Calculated properties

ullmannite-type IrBiS / SCAN / calculated band gap: 1.0 eV
HfGaSe (P4/nmm) / r2SCAN meta-GGA / volume: 19 Å³ per atom
ordered Ba₀.₅Ca₀.₅IrGe₃ (Amm2), under 3 GPa / HSEsol+SOC / density of states within about 0.2 eV of the Fermi level: 0.302 states/eV per atom
SrV₂O₆ (C2/m), under 2 GPa / rev-vdW-DF2 / volume: 13 Å³ per atom [experiment: SrV2O6 (Pnma) at ambient pressure: volume 12.49 Å³/atom (diffraction)]
FeZn₂ (Cmcm) / GGA-PBEsol (remark: without LO-TO splitting) / highest zone-center phonon frequency: 273 cm⁻¹
Bi₂WO₆ (Aea2), under 8 GPa / GGA-PBEsol / volume: 13 Å³ per atom [experiment: Bi2WO6 (Pca21) at ambient pressure: volume 13.55 Å³/atom (diffraction)]
NiSnTe2 (R-3m) / MACE-MPA-0 (machine-learned potential) / lowest optical phonon at the zone centre (negative if imaginary): 57.46 cm⁻¹
Tl₂HSeBr (P2₁/m) / GGA-PBEsol / lowest optical phonon at the zone centre (negative if imaginary): 21.76 cm⁻¹ / mean electronic relative permittivity: 7.833 / long-wavelength refractive index (mean over directions): 2.799